## Al3PAsSb (Cm, no. 8), pressurized to 0.5 GPa
DD-RSH-CAM results
calculated min. direct gap: 1.471 eV

## BaCaAg2Te2F2 (P4mm, no. 99), pressurized to 3 GPa
DD-RSH-CAM results
calculated min. direct gap: 2.834 eV

## RbLaIn2Cl6 (R3)
HSE06 results
calculated min. direct gap: 4.593 eV

## BaAg2TiF8 (P2/m, no. 10), (100) biaxial strain, ε = -1.5%
r2SCAN results
calculated min. direct gap: 2.152 eV

## BaSe3 (P-421m, no. 113), +3.6% strain along [100], no Poisson relaxation
HSE06 results
calculated min. direct gap: 1.877 eV
observed: unstrained BaSe3 (P-421m): smallest direct gap 1.7 eV (powder, optical absorption edge)

## LiK2AlCl6 (Fm-3m, no. 225)
PBEsol results
calculated min. direct gap: 4.110 eV

## ZrS2 (P63mc), -4.5% biaxial strain in the (0001) plane, other dimensions held
rev-vdW-DF2 results
calculated min. direct gap: 1.288 eV

## MgAg2SiTe4 (I-42m)
PBEsol0 results
calculated min. direct gap: 1.965 eV

## YBS3 (C2/m), +2.25% biaxial strain in the (001) plane
r2SCAN+D3(BJ)-ATM results
calculated min. direct gap: 1.880 eV

## Cd2Zr3O8 (C2/m, no. 12), -2.4% strain along [001], no Poisson relaxation
HISS+SOC results
calculated min. direct gap: 6.007 eV

## InAl2PAs2 (Imm2, no. 44)
TPSSh results
calculated min. direct gap: 2.322 eV

## RbCdClBr2 (P21/m, no. 11)
LDA results
calculated min. direct gap: 2.791 eV